Simulation summary

Compound, Space group, System, Method, Remark, Result, experiment
alpha-SnS, -, under biaxial strain of +3% in the (100) plane, hybrid DFT (HSE06), doubtful: the result may owe much to the strain of another method's geometry, calculated smallest direct gap 1.819 eV, "unstrained SnS (orthorhombic layered, Pnma): smallest direct gap 1.33 eV (single crystal, 300 K, spectroscopic ellipsometry)"
CaZnGa2Al, I-4m2, +3% biaxial strain in the (001) plane, HISS, -, lowest optical phonon at the zone centre (negative if imaginary) 81.61 cm⁻¹, -
TaPd₆In, P4/mmm, -, DFT-PBEsol, -, volume 15.3 Å³/atom, -
AlIn3SbAs3, Pm, -, PET-OMat-S (machine-learned potential), without LO-TO splitting, top optical phonon 307 cm-1, -
TaPt, P4/mmm, -, TPSS, -, volume 16.2 Å³/atom, -
ZrHf2CN2, Imm2, -, PET-OMat-S (machine-learned potential), -, shear modulus (Hill average) 153.3 GPa; Young's modulus (Hill average) 378.8 GPa; Poisson's ratio (Hill average) 0.235; longitudinal speed of sound in a polycrystal 6.307 km/s; transverse speed of sound in a polycrystal 3.710 km/s; elastic Debye temperature 532.8 K, -
Ti₂MoC, C2/m, constrained to the Ti₂NbC lattice, hybrid DFT (HSE06), -, density of states within about 0.2 eV of the Fermi level 0.841 states/eV per atom; mean Fermi velocity 3.322 10⁵ m/s, -
YAg₂Zn₂, I4/mmm, under biaxial strain of +1.2% in the (110) plane, hybrid DFT (HSE06), -, calculated band gap 0.00 eV, -
TaCu₂Al, Fm3̄m, -, DFT (LDA), -, energy of formation -0.03 eV/atom, -
CrB-type SrSi, Cmcm, -, DFT-PBEsol, doubtful, mean Fermi velocity 3.775 10⁵ m/s, -
elpasolite-type Cs₂NaAlF₆, -, under biaxial strain of -2% in the (001) plane, DFT-PBEsol, -, volume 15.6 Å³/atom, unstrained Cs2NaAlF6 (R-3m): volume 16.46 Å³/atom (diffraction)
CdHfN₂, R3̄m, -, GAM, -, energy of formation -0.24 eV/atom, -
LiSiNO, R3m, -, RPA@r²SCAN, -, energy of formation -1.93 eV/atom, -
Y₂PtCu, P4/mmm, -, hybrid DFT (HSE06), -, volume 21.1 Å³/atom, -
ordered Mg₀.₃₇₅Zn₀.₆₂₅S₀.₆₂₅Te₀.₃₇₅, P3m1, -, DFT-PBEsol, -, volume 23.7 Å³/atom, -
2H beta-CuCNS, -, under biaxial strain of -0.5% in the (101̄0) plane, MACE-MPA-0 (machine-learned potential), -, volume 17.9 Å³/atom, unstrained CuCNS (Pbca): volume 16.53 Å³/atom (diffraction)
Au₂GeSe₂Te, Imm2, -, DFT-PBEsol, -, volume 26.4 Å³/atom, -
HfV5C3N3, P3m1, -, MACE-MPA-0 (machine-learned potential), -, shear modulus (Hill average) 119.2 GPa; Young's modulus (Hill average) 311.9 GPa; elastic constant C11 456.5 GPa; elastic constant C12 173.4 GPa; elastic constant C13 192.6 GPa; elastic constant C33 405.9 GPa, -
LaMgNi₂Ga₂, P3̄m1, under 3 GPa pressure, DFT (r2SCAN), -, density of states within about 0.2 eV of the Fermi level 0.556 states/eV per atom, -
Y₂Co₂RhPb, C2/m, -, PET-OMat-S (machine-learned potential), -, volume 18.5 Å³/atom, -
Zr4AsC2S, P-6m2, on the lattice of Zr4AsN2S, DFT (r2SCAN), -, calculated band gap 0.00 eV, -
NbCo₃Si₄, R3, -, optB88-vdW, -, calculated band gap 0.00 eV, -
ordered AlAs₀.₄P₀.₆, R3m, -, DFT (LDA), -, calculated smallest direct gap 2.188 eV, -
chalcopyrite CuBSe₂, -, "[110] axis strained by +3%, remaining dimensions unchanged", DFT (r2SCAN), -, static permittivity 10.2, -